Calculated properties

At the PBE level, Ti₄AlN₃ MAX phase shows an a of 2.995 Å and a c-axis lattice parameter of 23.46 Å. In experiments on it, a = 2.988, c = 23.372 Å (413 MAX phase).

According to PBEsol, a Sb_Sn center in copper zinc tin sulphide [I-42m, tetragonal] (1-in-4 replacement) has an a of 5.398 Å, a c-axis lattice parameter of 10.78 Å, an average of the 4 shortest interatomic distances from the doping site of 2.537 Å and a change in average atomic volume of 0.656 %.

According to PBEsol, AuCu3-type ScIn₃ has an a of 4.439 Å, a mass density of 7.392 g cm⁻³, a mean nearest-neighbor separation of 3.139 Å and a shortest interatomic distance of 3.139 Å. Experimentally, ScIn3 (Pm-3m) has a = 4.477 Å (Cu3Au type).

According to PBEsol, HfNiSi [F-43m, cubic] has an a of 5.734 Å, a mass density of 9.344 g cm⁻³, a mean nearest-neighbor separation of 2.483 Å and a shortest interatomic distance of 2.483 Å.

At the PBEsol level, a 2D sheet of SnPtSe₄ shows an a of 3.757 Å, a b of 6.492 Å and a distance between the outermost atomic planes of 3.001 Å.

According to PBE+D3(BJ), Hf₂S₃Se [P3m1, trigonal] (biaxially strained by -1.5% in the (0001) plane) has an a of 3.578 Å and a c-axis lattice parameter of 11.74 Å.

At the PBE level, In₂AlGaO₆ [R3, rhombohedral] shows an a of 5.290 Å and a c-axis lattice parameter of 13.94 Å.

According to PBE, Li₃TlTe₃ [Pm-3m, cubic] has an a of 6.024 Å.

At the PBEsol level, a Co_Fe center (site 2 of 2) in mikasaite (Fe₂S₃O₁₂) (1-in-4 replacement) shows an a of 8.236 Å, a c-axis lattice parameter of 22.37 Å, an average of the 6 shortest interatomic distances from the doping site of 1.980 Å and a change in average atomic volume of -1.129 %.

At the r2SCAN level, an O_N center (site 2 of 5) in Ta₂W₄CN₅ [Cm, monoclinic] (10% O-doped) shows an a of 5.838 Å, a b of 5.774 Å, a c-axis lattice parameter of 7.658 Å, an average of the 6 shortest interatomic distances from the doping site of 2.289 Å and a change in average atomic volume of 0.818 %.

According to PBEsol, L12 Cu₃Pt has an a of 3.668 Å. Experimentally, Cu3Pt (Pm-3m) has a = 3.717 Å (cubic).

At the PBE+D3(BJ) level, Ga₃Te₂Se [Cm, monoclinic] shows an a of 16.91 Å, a b of 4.010 Å, a c-axis lattice parameter of 10.19 Å, a mass density of 5.377 g cm⁻³, a mean nearest-neighbor separation of 2.521 Å and a β (conventional cell) of 103.8 degrees.

At the PBEsol level, a Si_Ga center (site 1 of 2) in InGa₂As₃ [P2₁, monoclinic] (1-in-8 replacement) shows an a of 4.160 Å, a b of 6.679 Å, a c-axis lattice parameter of 10.82 Å, an average of the 4 shortest interatomic distances from the doping site of 2.417 Å and a change in average atomic volume of -0.249 %.

According to PBE, Ca substituting for Li in NaLiC2 [Imm2] (1 in 8) has an a of 4.082 Å, a b of 5.099 Å, a c-axis lattice parameter of 6.107 Å, an average of the 2 shortest interatomic distances from the doping site of 2.543 Å and a change in average atomic volume of 2.531 %.

At the PBE level, a 2D sheet of BiSbTe₃ shows an a of 4.359 Å, a b of 7.566 Å and a distance between the outermost atomic planes of 7.497 Å.

According to PBEsol, Hf substituting for Lu in LuN [I4/mmm] (under -0.8% of biaxial strain in the (001) plane, 6.25% Hf) has an a of 3.296 Å, a c-axis lattice parameter of 4.687 Å, an average of the 6 shortest interatomic distances from the doping site of 2.259 Å and a change in average atomic volume of -0.572 %.

According to PBEsol, Au3Li [Pm-3m] has an a of 3.982 Å, a mass density of 15.72 g cm⁻³, a mean nearest-neighbor separation of 2.816 Å and a shortest interatomic distance of 2.816 Å. Measurements on Au3Li (Pm-3m) find a = 3.973 Å (diffraction).

According to r2SCAN+D3(BJ), HfNbS4 [P-3m1] has an a of 3.501 Å and a c-axis lattice parameter of 11.71 Å.

At the PBE level, Zn5S4Te [I-4m2] shows an a of 3.965 Å, a c-axis lattice parameter of 27.78 Å, a mass density of 4.433 g cm⁻³, a mean nearest-neighbor separation of 2.400 Å and a shortest interatomic distance of 2.376 Å.

According to PBE, a 2D sheet of germanium(II) selenide (at an in-plane biaxial strain of -1%) has an a of 3.625 Å and a distance between the outermost atomic planes of 1.461 Å.

According to PBEsol, a H_O center (site 1 of 2) in ScCu₂InO₄ [C2/m, monoclinic] (-0.75% biaxial strain in the (001) plane (indexed on the ordered cell), 1 in 16) has an a of 11.47 Å, a b of 3.229 Å, a c-axis lattice parameter of 5.754 Å, an average distance from the dopant atom to the nearest neighboring atom of 1.530 Å and a change in average atomic volume of 0.842 %.

According to PBEsol, In substituting for Cd in MgCdSn2P4 [I-4] (1 in 4) has an a of 5.913 Å, a c-axis lattice parameter of 11.53 Å, an average of the 4 shortest interatomic distances from the doping site of 2.563 Å and a change in average atomic volume of 1.018 %.

At the PBEsol level, GeSi3C3Sn [Cm] shows an a of 6.787 Å, a b of 6.881 Å, a c-axis lattice parameter of 5.757 Å, a mass density of 4.677 g cm⁻³, a mean nearest-neighbor separation of 1.999 Å and a β (conventional cell) of 124.6 degrees.

At the PBEsol level, a Sn_Al center (next to 1 As and 3 Sb) in Al₆As₂PSb₃ [P31m, trigonal] (1-in-18 replacement) shows an a of 7.245 Å, a c-axis lattice parameter of 6.818 Å, an average of the 4 shortest interatomic distances from the doping site of 2.738 Å and a change in average atomic volume of 1.148 %.

According to PBEsol, Ga₂CO [R3m, rhombohedral] has an a of 3.292 Å, a c-axis lattice parameter of 15.77 Å, a mass density of 5.637 g cm⁻³, a mean nearest-neighbor separation of 1.964 Å and a shortest interatomic distance of 1.928 Å.

At the PBE level, Sn substituting for Sb (next to 2 Se and 4 Te) in a sheet of Sb4SeTe5 (1 in 8) shows an a of 4.273 Å, a b of 7.382 Å, a distance between the outermost atomic planes of 7.414 Å, an average of the 6 shortest interatomic distances from the doping site of 3.047 Å and a relative change in area per atom of 0.071 %.

According to PBE, Ga₄P₂AsSb [P3m1, trigonal] has an a of 4.051 Å and a c-axis lattice parameter of 13.36 Å.

According to PBE, TaCrC₂ [P-6m2, hexagonal] has an a of 3.578 Å, a c-axis lattice parameter of 4.224 Å, a mass density of 9.110 g cm⁻³, a mean nearest-neighbor separation of 2.066 Å and a shortest interatomic distance of 2.066 Å.

At the PBE level, a Sn_Ge center in trigermanium tetranitride [I-43d, cubic] (1-in-12 replacement) shows an a of 6.952 Å, an average of the 4 shortest interatomic distances from the doping site of 2.036 Å and a change in average atomic volume of 2.379 %.

According to PBEsol, a F_O center (next to 4 Mg) in Mg₂Zn₃O₅ [I-4m2, tetragonal] (10% F-doped) has an a of 3.300 Å, a c-axis lattice parameter of 22.44 Å, an average of the 4 shortest interatomic distances from the doping site of 2.134 Å and a change in average atomic volume of 2.972 %.

According to r2SCAN, a Si_As center in cubic aluminium arsenide (1-in-16 replacement) has an a of 5.680 Å, an average of the 4 shortest interatomic distances from the doping site of 2.429 Å and a change in average atomic volume of 0.201 %.

According to PBE, a Ta_Nb center in Nb₆AlIn [Pm-3, cubic] (16.7% Ta-doped) has an a of 5.260 Å, an average of the 14 shortest interatomic distances from the doping site of 3.049 Å and a change in average atomic volume of 0.127 %.